LaWBO6 (P21)
functional: HSE06 hybrid DFT
computed min. direct gap: 5.79 eV
computed band gap with SOC: 5.43 eV
computed minimum direct band gap with spin-orbit coupling: 5.76 eV

CoPdSb4 (P2/m)
functional: r2SCAN meta-GGA
real relative permittivity (n² − k²) at 633 nm: 5.5
imaginary part of the relative permittivity at 633 nm: 36

Ca2GaIrO6 (P21/c)
functional: r2SCAN meta-GGA
bulk-to-shear modulus ratio: 2.31
longitudinal speed of sound: 6.63 km/s
shear-wave speed cs: 3.47 km/s
mean sound speed: 3.88 km/s
T_Debye: 517 K
κL,min: 1.5 W/m-K

Y4Mg5Ag (C2/m)
functional: r2SCAN meta-GGA
reflectance at a wavelength of 450 nm: 53 %
reflectance at a wavelength of 550 nm: 53 %
reflectance at a wavelength of 633 nm: 56 %
reflectance at a wavelength of 650 nm: 57 %

TlInSn2Br6 (R3)
functional: r2SCAN+rVV10
mean Bader effective charge QB of Tl: 0.71 e
mean Bader effective charge QB of In: 0.74 e
mean Bader effective charge QB of Sn: 1.16 e
mean Bader effective charge QB of Br: -0.63 e

cubic perovskite CsCaF3 (Pm-3m)
functional: r2SCAN meta-GGA
elastic modulus c11: 111 GPa
elastic modulus c12: 27.1 GPa
elastic modulus c44: 24.9 GPa
experiment: C11 = 102 GPa, C12 = 25.3 GPa, C44 = 25.5 GPa

RbCaYCl6 (P-31c)
functional: r2SCAN+rVV10
average volume per atom: 32.4 Å^3/atom

Y3RhO6 (R-3)
functional: r2SCAN meta-GGA
E(VB) − E(VB−1): 0.00 eV

Ba2AgZrSe5 (Cmc21)
functional: r2SCAN+rVV10
average volume per atom: 27.8 Å^3/atom

LiTiSi2O6 (C2/c)
functional: r2SCAN+U
formation energy per atom: -3.06 eV/atom

ordered TaIrSn0.5Si0.5 (Pm)
functional: r2SCAN meta-GGA
shortest Ta–Ir distance: 2.51 angstrom
shortest Ir–Si distance: 2.53 angstrom
shortest Ir–Sn distance: 2.63 angstrom

Y5AlSe4 (I4/m)
functional: r2SCAN meta-GGA
Drude plasma energy ħΩ_p: 3.68 eV
RMS Fermi velocity: 6.46 ×10⁵ m/s
interconnect figure of merit ρλ: 23.7 ×10⁻¹⁶ Ω m²
lowest Drude plasma frequency: 3.43 eV
ωp,max: 4.14 eV
best-axis ρλ: 19.2 ×10⁻¹⁶ Ω m²

La6FeCoSn2 (I4mm)
functional: r2SCAN meta-GGA
formation energy per atom: -0.41 eV/atom

Ca8MgPt2 (C2/m)
functional: r2SCAN meta-GGA
volume-specific absorption cross-section σ_abs/V of a small sphere in H₂O (400–700 nm): 52 μm²/μm³
volume-specific absorption cross-section σ_abs/V of a small sphere in H₂O (700–1350 nm): 6.1 μm²/μm³

Mg4SnN4 (P-1)
functional: r2SCAN meta-GGA
CBM effective mass: 0.20 m_0

RbHg2MnCl8 (P-1)
functional: r2SCAN+U+rVV10
abs(m_spin) on Mn (SOC): 3.74 Bohr magnetons

Ba2MgPt4Sb3 (P-4m2)
functional: r2SCAN meta-GGA
imaginary dielectric function ε2 (interband only) at 0.5 eV: 45
imaginary dielectric function ε2 (interband only) at 0.75 eV: 21
imaginary dielectric function ε2 (interband only) at 1 eV: 15
imaginary dielectric function ε2 (interband only) at 1.25 eV: 17
imaginary dielectric function ε2 (interband only) at 1.5 eV: 15
imaginary dielectric function ε2 (interband only) at 2 eV: 13

Ca2Pt (Fm-3m)
functional: r2SCAN meta-GGA
average volume per atom: 27.8 Å^3/atom

NiS2O6F2 (P-3)
functional: r2SCAN+U+rVV10
magnetic moment at the Ni site: 1.75 Bohr magnetons

Zn3Te2Se (Cc)
functional: r2SCAN+rVV10
hole effective mass at 2° from the normal to the ab plane: 0.32 m_0
effective hole mass along a direction 2° from the a axis: 0.77 m_0
b-axis hole effective mass: 0.94 m_0

C4H16N10O6Se (P-1)
functional: r2SCAN+rVV10 shifted to the HSE06 gap
refractive index in the long-wavelength limit: 1.65
clamped-ion dielectric permittivity ε(∞): 2.72
589 nm refractive index: 1.67
birefringence Δn at long wavelengths: 0.217
birefringence value (Δn) at λ = 589 nm: 0.232
constringence: 44

RbK2ZrF7 (Cm)
functional: r2SCAN shifted to the HSE06 gap
direct-transition absorption onset at α = 1 × 10⁴ cm⁻¹: 8.70 eV
computed excess of the optical onset over the energy gap: 0.27 eV
direct-transition absorption onset at α = 10 × 10⁴ cm⁻¹: 9.05 eV
coefficient of direct absorption for 589 nm light: 0.00 per μm
ideal PCE at 0.5 μm absorber thickness (direct transitions only): 0.0 %

K2Pa(PO4)2 (P-3)
functional: r2SCAN meta-GGA
saturation magnetisation μ_0M_s: 0.052 T

La4AgGeN (Cmcm)
functional: r2SCAN meta-GGA
imaginary dielectric function ε2 (interband only) at 0.5 eV: 47
imaginary dielectric function ε2 (interband only) at 0.75 eV: 33
imaginary dielectric function ε2 (interband only) at 1 eV: 26
imaginary dielectric function ε2 (interband only) at 1.25 eV: 24
imaginary dielectric function ε2 (interband only) at 1.5 eV: 21
imaginary dielectric function ε2 (interband only) at 2 eV: 14